Relaxed structures from a DFT study of Bi on Zn's site in ZnTe (F-43m)

They can include metastable forms and reference structures, such as a clean host or a free molecule. Learned potentials proposed many of the starting structures, and made any amorphous part.

A periodic cell (BiTe27Zn26, charge -2, atomic moments summing to 0.6 μB), relaxed in r2SCAN+rVV10 with forces of up to 0.21 eV/Å left:
54
Lattice="9.1221 0 -9.1221 0 9.1221 -9.1221 9.1221 9.1221 0" pbc="T T T"
Zn 12.144 12.164 -18.188
Zn 15.368 15.436 -18.131
Bi 17.573 16.998 -17.594
Te 10.577 10.605 -16.866
Te 13.682 13.668 -16.782
Te 15.558 16.34 -15.418
Zn 9.018 6.309 -15.309
Zn 12.124 9.252 -15.28
Zn 15.217 12.231 -15.189
Zn 12.2 15.182 -15.168
Te 10.659 7.646 -13.73
Te 13.704 10.65 -13.706
Te 7.688 10.785 -13.667
Te 10.647 13.653 -13.702
Te 16.804 13.619 -13.613
Te 13.375 16.652 -13.348
Zn 12.15 6.165 -12.151
Zn 9.137 9.137 -12.203
Zn 12.184 12.168 -12.178
Zn 9.196 15.215 -12.163
Zn 15.185 15.163 -12.168
Zn 9.099 2.992 -12.074
Zn 15.256 9.234 -12.114
Te 10.668 4.585 -10.653
Te 7.603 7.609 -10.682
Te 7.622 13.706 -10.65
Te 13.72 7.629 -10.645
Te 10.653 10.639 -10.644
Te 4.605 10.723 -10.64
Te 13.691 13.649 -10.625
Te 10.637 16.779 -10.643
Te 16.824 10.575 -10.532
Zn 6.153 3.062 -9.196
Zn 12.16 15.234 -9.187
Zn 9.155 6.128 -9.142
Zn 12.208 9.132 -9.126
Zn 6.103 9.152 -9.147
Zn 9.145 12.194 -9.143
Te 7.619 4.607 -7.616
Te 4.552 7.64 -7.638
Te 10.685 7.612 -7.586
Te 7.618 10.665 -7.609
Te 13.668 10.757 -7.645
Te 10.628 13.734 -7.611
Zn 6.635 0.552 -6.598
Zn 9.238 3.066 -6.18
Zn 3.05 3.152 -6.08
Zn 6.118 6.181 -6.107
Zn 9.157 9.158 -6.083
Te 4.579 4.655 -4.575
Te 10.655 10.718 -4.582
Te 7.641 7.643 -4.542
Zn 6.09 3.139 -3.056
Zn 2.941 0.175 -2.915

A periodic cell (BiTe27Zn26, charge -2, atomic moments summing to 0.7 μB), relaxed in r2SCAN+rVV10 with forces of up to 0.22 eV/Å left:
54
Lattice="9.1221 0 -9.1221 0 9.1221 -9.1221 9.1221 9.1221 0" pbc="T T T"
Te 10.523 10.577 -16.901
Te 13.634 13.629 -16.84
Te 16.161 15.829 -15.821
Zn 12.089 9.206 -15.356
Zn 9.221 12.15 -15.286
Zn 15.18 12.232 -15.227
Zn 12.283 15.226 -15.203
Te 13.613 10.648 -13.779
Te 10.661 13.717 -13.759
Te 10.682 7.622 -13.725
Te 7.646 10.688 -13.718
Te 13.699 16.83 -13.693
Te 16.777 13.48 -13.509
Zn 12.191 6.134 -12.17
Zn 9.119 9.119 -12.211
Zn 15.153 9.198 -12.236
Zn 12.141 12.189 -12.228
Zn 15.176 15.22 -12.245
Zn 9.229 15.258 -12.176
Zn 12.17 18.117 -12.126
Te 16.631 10.787 -10.79
Te 7.604 7.593 -10.682
Te 13.694 7.636 -10.662
Te 4.563 10.649 -10.685
Te 10.642 10.64 -10.682
Te 7.653 13.698 -10.696
Te 13.627 13.729 -10.704
Te 10.703 4.591 -10.641
Te 10.591 16.806 -10.624
Zn 6.092 9.158 -9.166
Zn 15.139 12.235 -9.194
Zn 12.136 15.296 -9.225
Zn 9.138 6.104 -9.14
Zn 12.169 9.15 -9.136
Zn 3.011 12.088 -9.091
Zn 9.131 12.183 -9.142
Bi 17.038 8.648 -8.752
Te 10.698 13.68 -7.65
Te 7.602 4.562 -7.639
Te 4.568 7.614 -7.643
Te 10.668 7.604 -7.608
Te 7.609 10.662 -7.617
Te 13.665 10.688 -7.63
Zn 6.528 0.22 -6.532
Zn 3.053 3.058 -6.094
Zn 6.109 6.119 -6.113
Zn 9.142 9.153 -6.095
Zn 0.167 5.863 -5.911
Te 4.578 4.588 -4.582
Te 7.611 7.627 -4.569
Te 10.718 10.611 -4.574
Zn 6.09 3.057 -3.055
Zn 0.177 2.967 -2.983
Zn 6.288 6.235 -0.057

A periodic cell (BiTe27Zn26, charge -2, atomic moments summing to 0.7 μB), relaxed in r2SCAN+rVV10 with forces of up to 0.18 eV/Å left:
54
Lattice="9.1221 0 -9.1221 0 9.1221 -9.1221 9.1221 9.1221 0" pbc="T T T"
Zn 12.131 12.111 -18.154
Zn 15.259 15.239 -18.123
Te 10.543 10.52 -16.84
Te 16.814 16.787 -16.762
Te 13.739 13.606 -16.71
Zn 9.167 12.054 -15.267
Zn 6.174 9.034 -15.208
Zn 12.093 9.216 -15.234
Zn 12.209 15.142 -15.215
Zn 18.137 15.236 -15.202
Zn 15.251 12.143 -15.117
Te 10.645 7.596 -13.691
Te 13.689 10.535 -13.707
Te 7.605 10.628 -13.658
Te 10.664 13.58 -13.75
Te 16.873 13.605 -13.658
Te 13.788 16.623 -13.722
Zn 9.144 9.106 -12.15
Zn 12.24 12.142 -12.178
Zn 9.203 15.142 -12.231
Zn 15.262 15.068 -12.154
Zn 12.282 18.165 -12.241
Zn 12.162 6.128 -12.126
Zn 6.107 12.178 -12.121
Zn 15.393 9.143 -11.932
Te 15.771 11.623 -11.005
Te 10.798 16.597 -10.774
Te 10.68 4.53 -10.624
Te 7.608 7.558 -10.641
Te 13.723 7.587 -10.589
Te 4.564 10.627 -10.643
Te 10.668 10.638 -10.635
Te 7.631 13.714 -10.632
Te 13.455 13.883 -10.581
Zn 9.117 6.024 -9.127
Zn 6.103 9.126 -9.127
Zn 12.179 9.116 -9.112
Zn 9.155 12.191 -9.122
Zn 2.953 6.213 -8.953
Zn 5.742 3.302 -8.807
Te 10.67 7.534 -7.615
Te 7.644 10.628 -7.605
Te 7.598 4.579 -7.516
Te 4.59 7.649 -7.54
Te 13.643 10.591 -7.493
Te 10.629 13.7 -7.546
Zn 3.065 3.078 -6.055
Zn 9.192 9.101 -6.104
Zn 6.119 6.133 -6.018
Te 7.669 7.606 -4.557
Te 10.759 10.593 -4.623
Te 4.583 4.587 -4.522
Zn 0.13 2.72 -2.8
Bi 8.703 9.596 -1.334

A periodic cell (BiTe64Zn63, atomic moments summing to 0.7 μB), relaxed in r2SCAN+rVV10:
128
Lattice="-12.1628 0 12.1628 0 12.1628 12.1628 -12.1628 12.1628 0" pbc="T T T"
Zn -6.061 6.063 0.011
Zn -9.01 9.042 0.034
Zn -3.091 3.126 0.076
Zn -9.114 6.09 3.042
Zn -6.087 3.052 3.05
Zn -12.121 9.035 3.149
Zn -3.133 0.076 3.186
Te -4.558 4.564 4.567
Te -7.596 7.603 4.565
Te -10.634 10.644 4.569
Te -13.666 13.708 4.587
Zn -0.005 6.024 6.028
Zn -6.122 12.144 6.039
Zn -9.102 3.054 6.067
Zn -12.144 6.057 6.102
Zn -6.07 6.094 6.09
Zn -15.197 9.104 6.096
Zn -9.119 9.123 6.085
Zn -18.241 12.165 6.088
Zn -12.168 12.153 6.09
Zn -15.201 15.22 6.099
Zn -9.12 15.185 6.068
Te -7.593 4.565 7.604
Te -10.639 7.598 7.606
Te -4.546 7.609 7.614
Te -13.685 10.635 7.607
Te -7.6 10.636 7.609
Te -16.721 13.682 7.603
Te -10.641 13.678 7.604
Te -13.68 16.728 7.614
Zn -8.978 0.08 9.031
Zn -12.081 3.123 9.068
Zn -15.192 6.076 9.129
Zn -9.109 6.091 9.125
Zn -18.225 9.107 9.121
Zn -12.159 9.121 9.124
Zn -6.069 9.13 9.135
Zn -15.202 12.164 9.122
Zn -9.121 12.164 9.124
Zn -18.221 15.224 9.123
Zn -12.158 15.203 9.124
Zn -6.084 15.193 9.117
Zn -15.18 18.268 9.142
Te -13.679 7.598 10.644
Te -7.595 7.603 10.647
Te -16.717 10.634 10.639
Te -10.639 10.639 10.646
Te -13.68 13.68 10.644
Te -7.598 13.678 10.648
Te -16.706 16.731 10.645
Te -10.637 16.722 10.643
Te -10.611 4.569 10.661
Te -4.543 10.644 10.663
Te -19.734 13.71 10.656
Te -13.66 19.797 10.662
Bi -0.493 11.563 11.685
Zn -12.16 6.083 12.163
Zn -15.2 9.122 12.164
Zn -9.119 9.121 12.167
Zn -18.233 12.156 12.155
Zn -12.158 12.164 12.164
Zn -6.084 12.159 12.171
Zn -21.331 15.147 12.214
Zn -15.198 15.203 12.167
Zn -9.12 15.204 12.163
Zn -18.296 18.184 12.157
Zn -12.16 18.243 12.161
Zn -15.286 21.208 12.206
Te -22.891 13.598 13.594
Te -13.662 4.57 13.713
Te -16.719 7.599 13.684
Te -10.637 7.598 13.687
Te -19.754 10.645 13.69
Te -13.678 10.64 13.684
Te -7.598 10.637 13.69
Te -16.718 13.679 13.683
Te -10.638 13.68 13.685
Te -4.566 13.683 13.699
Te -19.793 16.681 13.687
Te -13.678 16.723 13.686
Te -7.602 16.721 13.687
Te -16.798 19.676 13.698
Te -10.638 19.765 13.682
Te -13.982 22.546 14.06
Zn -21.346 12.192 15.141
Zn -15.199 6.091 15.214
Zn -18.238 9.125 15.204
Zn -12.157 9.122 15.203
Zn -15.198 12.165 15.203
Zn -9.117 12.163 15.206
Zn -24.272 15.148 15.155
Zn -18.256 15.184 15.204
Zn -12.158 15.206 15.204
Zn -21.284 18.231 15.202
Zn -15.213 18.223 15.21
Zn -18.252 21.268 15.206
Te -13.678 7.604 16.728
Te -16.714 10.637 16.724
Te -10.634 10.637 16.724
Te -19.796 13.657 16.691
Te -13.675 13.68 16.725
Te -7.596 13.678 16.724
Te -22.8 16.683 16.694
Te -16.732 16.698 16.723
Te -10.633 16.722 16.72
Te -19.762 19.741 16.724
Te -13.691 19.695 16.774
Te -16.762 22.775 16.773
Zn -12.15 12.162 18.239
Zn -15.207 15.192 18.24
Zn -18.241 18.226 18.242
Zn -21.281 21.269 18.232
Zn -15.188 9.132 18.256
Te -16.778 13.673 19.708
Te -13.686 16.726 19.75
Te -22.79 19.68 19.689
Te -19.721 22.776 19.729
Te -13.66 10.648 19.78
Te -10.618 13.687 19.751
Te -19.762 16.7 19.753
Te -16.718 19.739 19.767
Zn -15.26 12.175 21.227
Zn -24.28 21.213 21.2
Zn -21.277 18.224 21.271
Te -22.439 22.56 22.515
Te -13.879 13.95 22.606
Te -16.736 16.727 22.8
Te -19.714 19.701 22.789

A periodic cell (BiTe27Zn26, atomic moments summing to 0.6 μB), relaxed in r2SCAN+rVV10:
54
Lattice="9.1221 0 -9.1221 0 9.1221 -9.1221 9.1221 9.1221 0" pbc="T T T"
Te 13.659 13.653 -16.732
Te 10.912 10.879 -16.568
Te 16.453 16.33 -16.432
Zn 15.146 18.195 -15.143
Te 10.652 7.578 -13.698
Te 7.628 10.611 -13.745
Te 13.657 10.626 -13.696
Te 16.729 13.656 -13.686
Te 10.635 13.731 -13.647
Te 13.623 16.705 -13.631
Zn 9.131 9.124 -12.181
Zn 6.126 12.141 -12.216
Zn 12.153 12.172 -12.176
Zn 15.209 15.202 -12.175
Zn 9.17 15.275 -12.111
Zn 12.111 18.191 -12.113
Te 16.524 10.941 -10.985
Te 10.679 4.589 -10.681
Te 7.609 7.598 -10.666
Te 13.705 7.588 -10.651
Te 4.597 10.614 -10.707
Te 10.649 10.629 -10.658
Te 7.625 13.661 -10.683
Te 13.623 13.739 -10.666
Te 10.552 16.833 -10.56
Zn 6.037 3.13 -9.166
Zn 12.101 15.272 -9.184
Zn 9.142 6.103 -9.147
Zn 6.09 9.128 -9.137
Zn 12.177 9.127 -9.134
Zn 9.125 12.161 -9.134
Bi 8.57 0.43 -8.657
Te 7.621 4.563 -7.641
Te 4.572 7.577 -7.641
Te 10.655 7.603 -7.618
Te 7.605 10.635 -7.615
Te 13.756 10.608 -7.645
Te 10.689 13.649 -7.639
Zn 9.136 3.113 -6.058
Zn 6.11 6.088 -6.116
Zn 12.158 6.082 -6.086
Zn 3.091 9.054 -6.078
Zn 9.129 9.134 -6.094
Zn 12.227 12.133 -6.137
Zn 6.078 12.15 -6.09
Zn 0.094 5.96 -6.038
Te 4.598 4.542 -4.604
Te 7.624 7.587 -4.581
Te 10.708 10.614 -4.609
Zn 0.141 3.101 -3.166
Zn 3.097 6.083 -3.085
Zn 6.053 9.076 -3.115
Zn 3.141 3.082 -0.128
Zn 6.035 5.975 -0.068

A periodic cell (BiTe27Zn26, charge +1), relaxed in HSE06:
54
Lattice="9.1221 0 -9.1221 0 9.1221 -9.1221 9.1221 9.1221 0" pbc="T T T"
Te 13.643 13.637 -16.711
Te 10.725 10.741 -16.628
Te 16.461 16.542 -16.442
Te 10.625 7.588 -13.661
Te 13.659 10.62 -13.692
Te 10.64 13.639 -13.701
Te 16.692 13.653 -13.671
Te 13.67 16.67 -13.675
Te 7.589 10.64 -13.642
Zn 12.178 6.094 -12.155
Zn 12.15 12.143 -12.156
Zn 6.089 6.079 -12.139
Zn 9.119 9.123 -12.136
Zn 6.094 12.201 -12.134
Te 10.914 16.543 -10.874
Te 16.569 10.841 -10.785
Te 13.683 13.652 -10.654
Te 10.638 4.581 -10.64
Te 7.596 7.593 -10.634
Te 13.679 7.602 -10.617
Te 4.588 10.64 -10.638
Te 10.635 10.635 -10.629
Te 7.616 13.703 -10.611
Bi 9.056 18.11 -9.167
Zn 3.104 6.021 -9.079
Zn 15.136 6.027 -9.118
Zn 9.117 6.099 -9.111
Zn 6.095 9.121 -9.111
Zn 12.146 9.126 -9.107
Zn 9.122 12.157 -9.109
Zn 6.017 3.101 -9.043
Te 7.593 4.58 -7.589
Te 4.574 7.588 -7.598
Te 10.636 7.596 -7.593
Te 7.602 10.635 -7.595
Te 13.655 10.643 -7.583
Te 10.628 13.691 -7.598
Zn 3.037 3.072 -6.072
Zn 12.139 6.07 -6.088
Zn 3.056 9.055 -6.051
Zn 9.121 9.125 -6.083
Zn 6.07 12.141 -6.084
Zn 5.978 0.072 -5.966
Zn 9.044 3.067 -6.039
Zn 0.016 6.026 -6.01
Zn 6.081 6.092 -6.047
Te 10.647 10.642 -4.575
Te 4.563 4.562 -4.545
Te 7.616 7.602 -4.545
Zn 3.134 0.073 -3.122
Zn 0.065 3.105 -3.098
Zn 9.115 6.032 -3.084
Zn 6.04 9.089 -3.067
Zn 3.063 3.067 -0.067

A periodic cell (BiTe27Zn26, net moment 1 μB), relaxed in HSE06:
54
Lattice="9.1221 0 -9.1221 0 9.1221 -9.1221 9.1221 9.1221 0" pbc="T T T"
Zn 12.075 12.081 -18.177
Zn 15.118 15.158 -18.173
Te 10.484 10.501 -16.875
Te 13.609 13.6 -16.706
Te 16.411 16.527 -16.335
Zn 12.067 9.181 -15.292
Zn 9.183 12.082 -15.282
Zn 15.192 12.162 -15.185
Zn 12.176 15.195 -15.179
Zn 9.156 6.06 -15.091
Te 10.659 7.63 -13.653
Te 13.619 10.624 -13.738
Te 10.648 13.604 -13.744
Te 7.635 10.706 -13.623
Te 16.725 13.644 -13.644
Te 13.707 16.698 -13.649
Zn 15.148 9.158 -12.208
Zn 12.172 12.164 -12.166
Zn 9.183 15.165 -12.231
Zn 6.115 6.078 -12.124
Zn 12.187 6.131 -12.126
Zn 9.13 9.141 -12.133
Zn 6.132 12.25 -12.105
Te 11.022 16.531 -10.936
Te 16.571 10.856 -10.779
Te 10.683 4.588 -10.604
Te 7.618 7.607 -10.619
Te 13.706 7.633 -10.597
Te 4.614 10.706 -10.601
Te 10.653 10.661 -10.615
Te 13.716 13.646 -10.635
Te 7.649 13.762 -10.584
Zn 3.149 6.059 -9.079
Zn 9.138 6.101 -9.098
Zn 6.104 9.141 -9.106
Zn 12.164 9.149 -9.088
Zn 9.142 12.189 -9.095
Zn 6.069 3.115 -9.015
Te 7.633 4.589 -7.551
Te 4.585 7.63 -7.575
Te 10.663 7.608 -7.572
Te 7.622 10.661 -7.582
Te 13.672 10.676 -7.557
Te 10.647 13.742 -7.59
Zn 3.054 3.123 -6.058
Zn 9.148 9.15 -6.071
Zn 6.111 6.131 -6.046
Zn 6.01 0.138 -5.917
Te 10.679 10.674 -4.561
Te 4.589 4.606 -4.524
Te 7.639 7.635 -4.528
Zn 3.195 0.135 -3.099
Zn 0.096 3.109 -3.041
Bi 8.586 8.428 -0.519

A periodic cell (BiTe27Zn26, charge -1), relaxed in HSE06:
54
Lattice="9.1221 0 -9.1221 0 9.1221 -9.1221 9.1221 9.1221 0" pbc="T T T"
Te 10.691 10.589 -16.761
Te 13.643 13.617 -16.744
Te 16.498 16.568 -16.41
Zn 12.234 9.173 -15.157
Zn 15.186 12.162 -15.177
Zn 9.065 5.989 -15.047
Te 10.633 13.554 -13.796
Te 13.723 16.715 -13.783
Te 10.643 7.616 -13.695
Te 7.609 10.68 -13.661
Te 13.701 10.664 -13.606
Te 16.633 13.638 -13.569
Zn 9.134 9.133 -12.154
Zn 12.175 6.15 -12.14
Zn 18.148 12.154 -12.063
Zn 12.226 12.262 -12.103
Zn 15.068 15.174 -12.089
Zn 15.285 9.252 -12.046
Te 11.277 16.356 -11.309
Te 10.63 4.597 -10.659
Te 7.582 7.596 -10.674
Te 4.608 10.691 -10.699
Te 13.702 7.645 -10.611
Te 10.645 10.667 -10.646
Te 7.681 13.804 -10.617
Te 16.789 10.656 -10.485
Te 13.563 13.786 -10.484
Zn 15.176 12.226 -9.282
Zn 6.094 9.148 -9.161
Zn 9.101 6.107 -9.115
Zn 15.155 6.088 -9.075
Zn 12.155 9.162 -9.093
Zn 9.129 12.183 -9.121
Bi 9.602 17.343 -9.044
Zn 2.587 6.558 -8.689
Te 7.571 4.561 -7.629
Te 10.631 7.614 -7.598
Te 4.643 7.654 -7.55
Te 7.586 10.664 -7.617
Te 13.679 10.718 -7.628
Te 10.58 13.645 -7.503
Zn 9.078 2.986 -6.192
Zn 6.021 0.144 -6.059
Zn 3.071 3.078 -6.062
Zn 6.141 6.103 -6.055
Zn 12.144 6.059 -6.098
Zn 9.122 9.158 -6.084
Te 10.584 10.747 -4.588
Te 4.58 4.609 -4.538
Te 7.597 7.669 -4.534
Zn 3.151 0.197 -3.274
Zn 9.182 6.093 -3.195
Zn 6.157 3.159 -3.011
Zn 3.017 3.038 -0.072

A periodic cell (BiTe27Zn26, charge -2, net moment 1 μB), relaxed in HSE06 with forces of up to 0.14 eV/Å left:
54
Lattice="9.1221 0 -9.1221 0 9.1221 -9.1221 9.1221 9.1221 0" pbc="T T T"
Zn 12.034 12.118 -18.146
Zn 15.143 15.182 -18.14
Te 10.467 10.497 -16.867
Te 13.607 13.628 -16.682
Te 16.562 16.662 -16.526
Zn 9.232 12.131 -15.288
Zn 12.087 9.271 -15.234
Zn 15.166 12.158 -15.149
Zn 12.148 15.196 -15.108
Zn 18.17 15.173 -15.105
Te 13.859 16.749 -13.817
Te 10.624 7.633 -13.679
Te 7.644 10.733 -13.654
Te 10.569 13.645 -13.672
Te 13.647 10.645 -13.623
Te 16.683 13.636 -13.592
Zn 12.158 6.159 -12.122
Zn 9.12 9.158 -12.133
Zn 15.264 9.26 -12.065
Zn 12.21 12.28 -12.111
Zn 15.124 15.166 -12.09
Zn 9.053 3.026 -12.036
Te 11.589 16.291 -11.549
Te 10.639 4.593 -10.613
Te 7.582 7.613 -10.633
Te 13.708 7.636 -10.592
Te 4.577 10.743 -10.608
Te 10.649 10.677 -10.614
Te 7.601 13.721 -10.586
Te 16.853 10.565 -10.478
Te 13.644 13.731 -10.488
Bi 9.403 16.897 -9.589
Zn 15.263 12.178 -9.249
Zn 9.102 6.11 -9.079
Zn 6.052 9.142 -9.123
Zn 12.171 9.164 -9.077
Zn 9.109 12.183 -9.081
Zn 2.593 6.583 -8.898
Te 7.596 4.55 -7.583
Te 10.656 7.611 -7.56
Te 7.579 10.642 -7.574
Te 13.692 10.738 -7.614
Te 4.541 7.67 -7.545
Te 10.597 13.699 -7.542
Zn 6.128 0.192 -6.099
Zn 3.042 3.114 -6.079
Zn 6.101 6.116 -6.085
Zn 9.128 9.139 -6.047
Te 10.61 10.748 -4.577
Te 4.565 4.614 -4.532
Te 7.572 7.656 -4.528
Zn 3.267 0.283 -3.276
Zn 6.114 3.117 -3
Zn 9.132 6.268 -2.93

A periodic cell (BiTe27Zn26, charge -3), relaxed in HSE06:
54
Lattice="9.1221 0 -9.1221 0 9.1221 -9.1221 9.1221 9.1221 0" pbc="T T T"
Zn 12.16 12.158 -18.186
Zn 15.363 15.396 -18.036
Bi 17.377 17.01 -17.368
Te 10.573 10.576 -16.912
Te 13.698 13.666 -16.776
Zn 12.115 9.241 -15.297
Zn 9.266 12.15 -15.306
Zn 18.006 15.414 -15.333
Zn 15.215 12.2 -15.207
Zn 12.238 15.223 -15.199
Te 15.184 16.441 -15.159
Te 10.65 7.614 -13.767
Te 13.718 10.621 -13.708
Te 7.689 10.76 -13.722
Te 10.656 13.647 -13.728
Te 16.778 13.66 -13.682
Te 13.066 16.489 -13.054
Zn 9.165 9.152 -12.252
Zn 12.172 6.202 -12.164
Zn 12.213 12.187 -12.192
Zn 15.213 15.228 -12.223
Zn 15.314 9.247 -12.099
Zn 18.204 12.164 -12.143
Zn 9.251 15.221 -12.133
Te 10.692 4.584 -10.677
Te 7.63 7.63 -10.699
Te 10.684 10.635 -10.672
Te 13.773 7.617 -10.647
Te 16.911 10.596 -10.558
Te 4.625 10.738 -10.644
Te 7.635 13.715 -10.65
Te 13.737 13.657 -10.64
Te 10.533 16.825 -10.513
Zn 9.175 6.122 -9.16
Zn 6.106 9.144 -9.151
Zn 12.263 9.147 -9.151
Zn 9.189 12.211 -9.159
Zn 15.308 12.158 -9.24
Zn 12.148 15.224 -9.218
Te 13.723 10.755 -7.672
Te 7.653 4.59 -7.637
Te 4.568 7.624 -7.643
Te 10.711 7.63 -7.615
Te 7.643 10.662 -7.627
Te 10.659 13.725 -7.605
Zn 6.751 0.495 -6.743
Zn 3.101 3.138 -6.131
Zn 6.15 6.158 -6.121
Zn 9.171 9.149 -6.085
Te 4.598 4.648 -4.579
Te 10.66 10.744 -4.607
Te 7.666 7.628 -4.544
Zn 6.149 3.129 -3.084
Zn 2.837 0.255 -2.822

A periodic cell (BiTe27Zn26, charge -1, net moment 2 μB), relaxed in HSE06 with forces of up to 0.10 eV/Å left:
54
Lattice="9.1221 0 -9.1221 0 9.1221 -9.1221 9.1221 9.1221 0" pbc="T T T"
Te 10.487 10.506 -16.876
Te 13.61 13.616 -16.715
Te 16.242 16.557 -16.238
Zn 12.083 9.224 -15.276
Zn 15.173 12.169 -15.173
Zn 9.055 6.091 -15.094
Te 10.626 7.649 -13.682
Te 13.678 10.586 -13.683
Te 10.639 13.613 -13.749
Te 13.695 16.759 -13.694
Te 7.622 10.759 -13.638
Te 16.715 13.613 -13.609
Zn 6.07 6.091 -12.163
Zn 9.106 9.167 -12.155
Zn 12.189 12.173 -12.187
Zn 12.143 6.142 -12.144
Zn 15.271 9.221 -12.087
Zn 9.055 2.986 -12.041
Te 11.214 16.484 -11.205
Te 10.633 4.573 -10.64
Te 7.594 7.622 -10.645
Te 13.681 7.646 -10.628
Te 10.634 10.684 -10.634
Te 4.603 10.761 -10.613
Te 13.756 13.607 -10.638
Te 7.627 13.807 -10.603
Te 16.874 10.494 -10.489
Zn 3.147 6.086 -9.169
Zn 15.321 12.103 -9.182
Bi 9.174 16.902 -9.169
Zn 12.043 2.998 -9.054
Zn 9.115 6.098 -9.119
Zn 15.102 6.094 -9.053
Zn 6.084 9.165 -9.131
Zn 12.156 9.164 -9.107
Zn 9.123 12.229 -9.116
Te 7.597 4.569 -7.602
Te 4.559 7.65 -7.606
Te 10.641 7.621 -7.598
Te 7.604 10.682 -7.603
Te 13.636 10.756 -7.622
Te 10.607 13.812 -7.629
Zn 9.185 2.993 -6.194
Zn 2.997 3.178 -6.118
Zn 6.097 6.14 -6.092
Zn 12.164 6.095 -6.068
Zn 9.133 9.161 -6.082
Zn 5.946 0.271 -5.944
Te 4.557 4.633 -4.559
Te 7.61 7.648 -4.554
Te 10.617 10.753 -4.6
Zn 3.196 0.279 -3.188
Zn 9.171 6.091 -3.128
Zn 6.119 3.181 -2.996

A periodic cell (BiTe27Zn26, charge +1), relaxed in DD-RSH-CAM with forces of up to 0.15 eV/Å left:
54
Lattice="9.1221 0 -9.1221 0 9.1221 -9.1221 9.1221 9.1221 0" pbc="T T T"
Te 13.642 13.635 -16.711
Te 10.719 10.735 -16.634
Te 16.459 16.546 -16.439
Te 10.625 7.589 -13.66
Te 13.658 10.62 -13.693
Te 10.64 13.637 -13.702
Te 16.69 13.652 -13.671
Te 13.669 16.667 -13.674
Te 7.59 10.641 -13.64
Zn 12.179 6.094 -12.155
Zn 12.15 12.142 -12.157
Zn 6.089 6.078 -12.138
Zn 9.119 9.122 -12.135
Zn 6.095 12.202 -12.133
Te 10.917 16.546 -10.874
Te 16.572 10.842 -10.782
Te 13.684 13.652 -10.655
Te 10.638 4.584 -10.639
Te 7.596 7.594 -10.634
Te 13.68 7.604 -10.616
Te 4.591 10.641 -10.637
Te 10.635 10.636 -10.629
Te 7.618 13.706 -10.609
Bi 9.053 18.103 -9.17
Zn 3.105 6.021 -9.078
Zn 15.135 6.027 -9.117
Zn 9.117 6.1 -9.111
Zn 6.096 9.12 -9.11
Zn 12.146 9.125 -9.108
Zn 9.122 12.156 -9.109
Zn 6.018 3.101 -9.041
Te 7.594 4.582 -7.589
Te 4.575 7.589 -7.598
Te 10.636 7.597 -7.593
Te 7.602 10.636 -7.595
Te 13.654 10.643 -7.584
Te 10.627 13.691 -7.599
Zn 3.036 3.072 -6.073
Zn 12.139 6.069 -6.089
Zn 3.054 9.054 -6.053
Zn 9.121 9.124 -6.083
Zn 6.069 12.14 -6.085
Zn 5.976 0.075 -5.963
Zn 9.043 3.065 -6.042
Zn 0.016 6.026 -6.01
Zn 6.082 6.092 -6.046
Te 10.646 10.642 -4.577
Te 4.563 4.561 -4.545
Te 7.617 7.603 -4.544
Zn 3.136 0.077 -3.123
Zn 0.067 3.105 -3.098
Zn 9.117 6.032 -3.084
Zn 6.041 9.09 -3.066
Zn 3.061 3.065 -0.069

A periodic cell (BiTe27Zn26, net moment 1 μB), relaxed in DD-RSH-CAM:
54
Lattice="9.1221 0 -9.1221 0 9.1221 -9.1221 9.1221 9.1221 0" pbc="T T T"
Zn 12.058 12.064 -18.17
Zn 15.117 15.158 -18.167
Te 10.438 10.456 -16.922
Te 13.602 13.593 -16.708
Te 16.408 16.539 -16.327
Zn 12.051 9.189 -15.309
Zn 9.191 12.066 -15.299
Zn 15.191 12.162 -15.184
Zn 12.178 15.195 -15.177
Zn 9.158 6.064 -15.088
Te 10.646 13.598 -13.751
Te 10.666 7.635 -13.653
Te 13.612 10.621 -13.744
Te 7.642 10.718 -13.618
Te 16.726 13.64 -13.642
Te 13.71 16.694 -13.647
Zn 15.15 9.162 -12.206
Zn 12.173 12.165 -12.167
Zn 9.189 15.165 -12.232
Zn 6.116 6.075 -12.123
Zn 12.192 6.133 -12.124
Zn 9.13 9.14 -12.133
Zn 6.138 12.259 -12.099
Te 11.029 16.543 -10.938
Te 16.586 10.851 -10.764
Te 10.691 4.591 -10.599
Te 7.618 7.608 -10.618
Te 13.712 7.637 -10.594
Te 4.62 10.718 -10.594
Te 10.654 10.662 -10.616
Te 13.718 13.642 -10.634
Te 7.655 13.773 -10.577
Zn 3.152 6.062 -9.076
Zn 9.138 6.101 -9.098
Zn 6.104 9.14 -9.106
Zn 12.162 9.147 -9.09
Zn 9.141 12.186 -9.096
Zn 6.075 3.113 -9.006
Te 4.586 7.635 -7.568
Te 10.664 7.607 -7.571
Te 7.621 10.662 -7.582
Te 13.667 10.676 -7.559
Te 10.642 13.748 -7.594
Te 7.638 4.593 -7.542
Zn 3.05 3.127 -6.061
Zn 9.147 9.148 -6.073
Zn 6.113 6.133 -6.041
Zn 6.007 0.153 -5.908
Te 10.677 10.674 -4.566
Te 4.589 4.605 -4.524
Te 7.642 7.639 -4.522
Zn 3.205 0.149 -3.102
Zn 0.105 3.107 -3.035
Bi 8.571 8.399 -0.534
